DFT (PBE) predicts that Ta₃Nb₄N₇ (I4/mmm, no. 139) (I4/mmm order with 57% unlike pairs) has a density of states within about 0.4 eV of the Fermi level of 0.452 states/eV per atom.
DFT (PBE) gives ZrHfC₂ (P4/mmm, no. 123) (on the lattice of ZrTiC2) a density of states within about 0.2 eV of the Fermi level of 0.138 states/eV per atom, a shear modulus (Hill average) of 207.5 GPa, a Young's modulus (Hill average) of 512.5 GPa, an elastic constant C11 of 580.7 GPa, an elastic constant C12 of 235.5 GPa and an elastic constant C13 of 142.1 GPa.
DFT (PBE) gives SnGeSi4O12 (C2) (+2% biaxial strain in the (001) plane) (remark: doubtful) a hole mass (harmonic mean over directions) of 3.382 m_e.
PET-OMAD-S (machine-learned potential) gives MgCd₃O₄ (P3m1, no. 156) (+1% uniaxial strain along [0001]) a volume of 15.2 Å³/atom.
DFT (PBEsol) gives CdMnTe₂ (P4/mmm, no. 123) (remark: not the ground state) a formation energy of -0.07 eV/atom.
DFT (PBEsol) gives La2ZnTiO6 (P4/mmm) a density of 6.727 g/cm³, a mean distance to the nearest neighbour of 2.073 Å, a lattice constant a of 3.895 Å, a lattice constant c of 7.926 Å and a mean distance from the Ti site to its 6 nearest neighbours of 1.932 Å.
revPBE gives tetragonal BaTiO3 (P4mm) (-3% biaxial strain in the (100) plane) an electron effective mass of 0.62 m_e. In the lab, BaTiO3 (P4mm) shows an electron mass of 6.5 m_e (n-type).
DFT (PBE) predicts that Ni (Fm-3m, no. 225) has a density of states within about 0.2 eV of the Fermi level of 1.689 states/eV per atom, a mean Fermi velocity of 2.826 10⁵ m/s, a spin polarisation near the Fermi level of -79.50 % and a largest spin moment on one atom of 0.629 μB. When it is measured, the ordered moment is 0.62 μB (for Ni, neutron scattering).